DFT results

Zr2GaC [R-3m, rhombohedral] | N12 | average volume per atom: 16 Å3/atom
AlB3N4 [P-4m2, tetragonal], -1.5% uniaxial strain along [110] | G0W0+BSE | refractive index at 589 nm including excitonic effects: 2.151
Ca6Al2O [C2/m, monoclinic] | r2SCAN meta-GGA | D(E) averaged from about 0.2 eV below to about 0.2 eV above E_F: 0.789 states/eV per atom
Zr3C2 [P-3m1, trigonal] | vdW-DF3-opt2 | elastic tensor component C33: 237.9 GPa | elastic tensor component C44: 29.86 GPa | Poisson's ratio (Voigt–Reuss–Hill average): 0.317 | longitudinal sound velocity v_l (polycrystalline): 6.007 km/s | polycrystalline transverse sound velocity: 3.112 km/s | Θ_D (elastic): 416.3 K
ordered Mg0.25Zn0.75Se0.5Te0.5 [P3m1, trigonal] | PBEsol+D3 | electron band mass: 0.09 m₀
Ga5As2Sb3 [R3m] | DFT (PBEsol) | D(E) averaged from about 0.2 eV below to about 0.2 eV above E_F: 0.035 states/eV per atom
Ba2Ta2O7 [Imma] | r2SCAN+D3(BJ) | calculated E_gap: 3.5 eV
ordered PdIn0.5Al0.5 [Fm-3m, cubic] | r2SCAN meta-GGA (remark: doubtful: two programs disagree under PBEsol) | electron-phonon coupling constant λ: 0.556
CuCoZnGa [F-43m, cubic] | AM05 | magnetic moment per atom: 0.1 μB per atom
ZrPt2Se4Te2 [P-3m1, trigonal] | r2SCAN+rVV10 | average volume per atom: 24 Å3/atom
MoPt2 [Immm], +1.6% biaxial strain in the (100) plane | vdW-DF-cx | average volume per atom: 15 Å3/atom; vs expt.: unstrained MoPt2 (Immm): volume = 15.06 Å³/atom (diffraction)
ordered Mo0.5W0.5O3 [P4/n, tetragonal] | HSE06 hybrid DFT | calculated E_gap: 1.7 eV
La2CoNiO6 [R-3, rhombohedral] | DFT (PBEsol) | magnetic moment per atom: 0.2 μB per atom
AgTlSe2 [R-3m, rhombohedral], +2.4% biaxial strain in the (11-20) plane | mBEEF | D(E) averaged from about 0.2 eV below to about 0.2 eV above E_F: 0.594 states/eV per atom | average electron speed at the Fermi level: 4.488 10⁵ m/s | mean in-plane stress (negative in compression): 1.107 GPa
ordered Ga0.25Al0.75P0.75Sb0.25 [P3m1, trigonal] | MS2 | electron band mass: 0.18 m₀
La2S3 [Pnma] | HSE06 hybrid DFT | average volume per atom: 25 Å3/atom; vs expt.: volume = 25.78 Å³/atom (diffraction)